Calculated properties

Task: estimate the PBE result for UScTe₃ (space group Cmcm, No. 63).
Answer: maximum local moment m_max 2.57 Bohr magnetons, saturation magnetic polarisation Js 0.00 T and energy of the lowest non-ferromagnetic order relative to the ferromagnetic state -13 meV per magnetic atom

Task: estimate the r²SCAN result for Fe2Si3 (space group P-4c2).
Answer: calculated E_gap 0.38 eV

Q: What does r²SCAN give for CuFeO₅As (space group C2/c, No. 15)?
A: The mass density is 4.96 g/cm³ and the E_coh is 4.47 eV atom⁻¹.

Q: What does r²SCAN give for BiMn₃Li₃As₂ (space group P6̄2m, No. 189)?
A: The volume is 19.2 Å^3/atom.

Task: estimate the r²SCAN result for Re₂LuCP (space group Cmcm, No. 63).
Answer: volume 14.8 Å^3/atom

Task: estimate the r2SCAN+U result for Li2MgMnF6 (space group R3).
Answer: volume 10.5 Å^3/atom

Task: estimate the r2SCAN+rVV10 result for Cu₃CsS₂ (space group P3̄m1, No. 164).
Answer: magnetization M 0.00 μ_B/atom

Task: estimate the PBE result for L21 AlNbFe₂.
Answer: mass density 7.44 g/cm³, energy relative to competing phases -122 meV/atom and E_coh 5.46 eV atom⁻¹

Task: estimate the r²SCAN result for KPtSi3 (space group I4mm).
Answer: magnetization M 0.00 μ_B/atom

Q: What does r2SCAN fit to orders, mean field give for PdHgK₂F₆ (space group P2₁/c, No. 14) (transition: Néel)?
A: The mean-field Néel temperature T_N from energy mapping is 69 K.

Task: estimate the r²SCAN result for SrCaMgIrO6 (space group P1).
Answer: volume 11.9 Å^3/atom

Task: estimate the r²SCAN result for Cs2TlSrBr5 (space group Cmc21).
Answer: heat of formation -1.92 eV atom⁻¹

Q: What does PBE give for cobalt sulfoantimonide (CoSbS) (space group P2₁3, No. 198)?
A: The calculated E_gap is 0.54 eV.
In the lab, CoSbS (Pbca) shows a band gap of 0.62 eV (single crystal, 10 K, absorption edge in optical conductivity).

Task: estimate the r²SCAN result for Ni4O5 (space group P-3m1).
Answer: volume 9.3 Å^3/atom

Task: estimate the r²SCAN result for RuFeP (space group Pnma, No. 62).
Answer: mass density 8.82 g/cm³, energy relative to competing phases 27 meV/atom, E_coh 5.18 eV atom⁻¹ and density of states at the Fermi level 0.51 per eV per atom

Task: estimate the HSE06 result for Na₂SiSe₃ (space group Cc, No. 9).
Answer: calculated min. direct gap 3.29 eV